Simulation summary

Compound, Symmetry, System, Method, Remark, Result, measured
SbGaO3, P4mm, -, rev-vdW-DF2, -, E_form -1.65 eV per atom, -
YCoRuGe2, I-4m2, -, RPA@r²SCAN, -, E_form -0.63 eV per atom, -
SrV2O4, Cmcm, -, PET-OMat-S (machine-learned potential), without LO-TO splitting, maximum zone-center phonon frequency (no LO-TO splitting) 643 cm-1, -
ordered Ga0.5Al0.5As0.25Sb0.75, Fmm2, ordered Amm2 structure, r²SCAN50, doubtful: it includes the strain energy of another functional's geometry, ΔE relative to the Pmm2 configuration -4.134 meV atom⁻¹, -
In2Al4N3As3, P3m1, sheared by +1.5% between the [0001] and [1-100] axes, rSCAN, -, calculated E_gap 0.00 eV, -
ordered Li4Sn0.5Ge0.5O4, Amm2, -, mBJ, -, hole eff. mass (directional harmonic avg.) 1.984 m0, -
Y3ZrRh4, P4/mmm, +2% biaxial strain in the (001) plane, SCAN, -, electronic DOS in a window of about ±0.2 eV centered on the Fermi energy 0.572 states/eV per atom, -
Sb2STe2, P2/m, -, PBEsol+D3(BJ), doubtful: the gap is so narrow that the bands may be crossed or inverted, calculated min. direct gap 0.192 eV, -
SrMg2Cu2, I4/mmm, -, PET-OMat-S (machine-learned potential), -, lowest zone-center optical phonon frequency (negative if imaginary) 104.0 cm-1, -
Hf3TiS8, R-3m, -, HSE06+D3(BJ), -, calculated E_gap 1.38 eV, -
Na2ZnBr4, Cmmm, (001) in-plane biaxial strain of -1%, GLLB-SC, doubtful, hole eff. mass (directional harmonic avg.) 1.438 m0, -
Sc3As2Bi, P63/mmc, in the Sc3P2Bi lattice, TASK, -, electronic DOS in a window of about ±0.4 eV centered on the Fermi energy 0.265 states/eV per atom, -
MgHg2S3, Cc, -, r2SCAN, -, avg. NN distance at the S site (4 neighbors) 2.529 angstrom, -
La2YIn3Te6, C2/m, -, SevenNet-0 (machine-learned potential), -, shear modulus (VRH average) 11.09 GPa; polycrystalline Young's modulus (Hill) 29.20 GPa; ν_VRH 0.317; vL (polycrystal) 2.720 km s⁻¹; shear sound speed (polycrystalline) 1.409 km s⁻¹; Debye temperature (elastic) 141.4 K, -
BaF2, P63/mmc, at 16 GPa, r2SCAN, -, volume strain εV -15.23 %, -
FePd3, Pmmn, up-up-down-down magnetic structure, LDA, -, total magnetic moment per atom 0.00 μB/atom, "FePd3 (Cu3Au type, Pm-3m): saturation moment per atom = 1.06 μB (300 K)"
CsCl-type plutonium monoselenide, -, -, SevenNet-l3i5 (machine-learned potential), -, compression modulus 59 GPa, PuSe (Fm-3m): bulk modulus = 98 GPa
VGa12, Im-3, -, PBEsol+DMFT, -, maximum long-time d-shell magnetic moment in the paramagnetic phase 0.644 Bohr magnetons; largest instantaneous d-electron local moment 2.013 Bohr magnetons; ratio of the quasiparticle effective mass to the band mass 1.258, -
3R-niobium disulfide, -, "+3% strain along [11-20], no Poisson relaxation", rev-vdW-DF2, -, average electron speed at the Fermi level 2.162 10⁵ m/s; strain energy 8.705 meV atom⁻¹; applied uniaxial stress (σ > 0 for tension) 4.899 GPa, -
Ta3NbW2Co2, Pmm2, -, r²SCAN+rVV10, "doubtful: a missing or small moment may come from starting with too little spin, or none", volume per atom 15.4 A^3/atom, -
Tl2PdF3Br, Amm2, -, B3PW91, -, calculated E_gap 3.20 eV, -
C8H18N2Se4, C2/m, -, r²SCAN+D3(BJ)-ATM, -, electron band mass 1.44 m0, -
MgLaAlO4, Aem2, -, r2SCAN, -, E_form -3.20 eV per atom, -
ScBiO4, Cmmm, -, vdW-DF3-opt1, -, lowest zone-center optical phonon frequency (negative if imaginary) 75.61 cm-1, -
Fe2Co2Al, R-3m, -, PBEsol, without LO-TO splitting, maximum zone-center phonon frequency (no LO-TO splitting) 366 cm-1, -
Ca2SnO4, Pbam, "+3% biaxial strain in the (010) plane, other dimensions held", HSE06, -, calculated min. direct gap 4.192 eV; strain energy 20.41 meV atom⁻¹; avg. in-plane stress (+ = tension) 8.031 GPa, unstrained Ca2SnO4 (Pbam): band gap = 5.05 eV
Ba2Sc2O5, C2/m, -, HSE06, -, calculated E_gap 5.19 eV, -
hafnium silicate, F-43m, "+2.4% strain along [110], no Poisson relaxation", r2SCAN, -, average nearest-neighbor distance 1.683 angstrom; shortest Hf–neighbor distance in the first coordination shell 1.940 angstrom; largest Hf–ligand distance in the first coordination shell 1.954 angstrom, -
Ti6Cd2P, P-62m, -, r2SCAN, -, volume per atom 17.4 A^3/atom, -
Ba5Mg, P4/mmm, -, PBEsol, -, lowest zone-center optical phonon frequency (negative if imaginary) 29.32 cm-1, -
sulfur, C2/m, external pressure of 8 GPa, rev-vdW-DF2, -, volume per atom 18.0 A^3/atom, "S (Fddd) at ambient pressure: volume = 25.76 Å³/atom (298 K, diffraction)"
CaPb4Te2Se3, Cm, -, PET-OMat-S (machine-learned potential), -, volume per atom 31.6 A^3/atom, -